DFT results

compound & symmetry & system & functional & result & experimental value \\
\hline
t-HfO2 & - & under biaxial strain of +1.6% in the (001) plane & DFT (PBEsol) & cell parameter a 3.609 Å; unit-cell edge length c 5.100 Å; mass density 10.52 g/cm^3; average nearest-neighbour interatomic distance 2.073 Å; minimum first-shell coordination distance d_min of Hf 2.073 Å; d_max from Hf to its first coordination shell 2.073 Å & unstrained HfO2 (phase not stated): density = 10.2 g/cm³ \\
orthorhombic MoSnO5 & Amm2 & - & DFT (PBEsol) & cell parameter a 3.790 Å; lattice parameter b 3.783 Å; unit-cell edge length c 13.59 Å; mass density 5.022 g/cm^3; average nearest-neighbour interatomic distance 1.889 Å; minimum first-shell coordination distance d_min of Sn 1.934 Å & - \\
triclinic TaScO4 & P-1 & ε_[100] = +1%, uniaxial & DFT (PBEsol) & cell parameter a 5.025 Å; lattice parameter b 5.096 Å; unit-cell edge length c 5.180 Å; mass density 7.378 g/cm^3; average nearest-neighbour interatomic distance 1.986 Å; minimum first-shell coordination distance d_min of Sc 2.068 Å & - \\
orthorhombic NbW2TiSi4 & Pmm2 & ε_[100] = +0.8%, uniaxial & DFT (PBE) & cell parameter a 3.040 Å; lattice parameter b 7.757 Å; unit-cell edge length c 5.192 Å; mass density 8.419 g/cm^3; average nearest-neighbour interatomic distance 2.581 Å; minimum first-shell coordination distance d_min of Si 2.554 Å & - \\
trigonal Mo2NbCN2 & P3m1 & - & DFT (PBE) & cell parameter a 2.923 Å; unit-cell edge length c 8.550 Å; mass density 8.527 g/cm^3; average nearest-neighbour interatomic distance 2.185 Å; minimum first-shell coordination distance d_min of Mo 2.164 Å; d_max from Mo to its first coordination shell 2.209 Å & - \\
orthorhombic TiZrBa2O6 & Pmm2 & - & DFT (r2SCAN) & cell parameter a 4.117 Å; lattice parameter b 8.141 Å; unit-cell edge length c 4.175 Å; mass density 6.048 g/cm^3; average nearest-neighbour interatomic distance 2.146 Å; minimum first-shell coordination distance d_min of Ba 2.822 Å & - \\
tetragonal SnPbO2 & P4/nmm & - & PBE+D3(BJ) & cell parameter a 3.931 Å; unit-cell edge length c 9.834 Å; mass density 7.820 g/cm^3; average nearest-neighbour interatomic distance 2.293 Å; minimum first-shell coordination distance d_min of Pb 2.318 Å; d_max from Pb to its first coordination shell 2.318 Å & - \\
orthorhombic Fe3Sr2NaO6 & Fmmm & - & PBE+U & cell parameter a 8.705 Å; lattice parameter b 11.30 Å; unit-cell edge length c 14.07 Å & - \\
tetragonal AlRuLa2O6 & I4/m & - & DFT (PBE) & cell parameter a 5.489 Å; unit-cell edge length c 7.882 Å; mass density 7.019 g/cm^3; average nearest-neighbour interatomic distance 2.037 Å; minimum first-shell coordination distance d_min of La 2.493 Å; d_max from La to its first coordination shell 2.745 Å & - \\
orthorhombic FeB & Pnma & NSP calculation & DFT (PBEsol) & cell parameter a 5.124 Å; lattice parameter b 3.087 Å; unit-cell edge length c 3.860 Å; mass density 7.251 g/cm^3; average nearest-neighbour interatomic distance 1.958 Å & FeB (Pnma): a = 5.51, b = 2.95, c = 4.06 Å (powder, room-temperature XRD, on the paper's own axes), density = 6.75 g/cm³ \\
trigonal Ga3InN3As & P3m1 & - & DFT (PBEsol) & cell parameter a 3.439 Å; unit-cell edge length c 11.62 Å; mass density 6.150 g/cm^3; average nearest-neighbour interatomic distance 2.037 Å; minimum first-shell coordination distance d_min of As 2.335 Å; d_max from As to its first coordination shell 2.492 Å & - \\
tetragonal GaTlO2 & P4mm & - & rev-vdW-DF2 & cell parameter a 3.772 Å; unit-cell edge length c 5.129 Å; mass density 6.966 g/cm^3; average nearest-neighbour interatomic distance 2.068 Å & - \\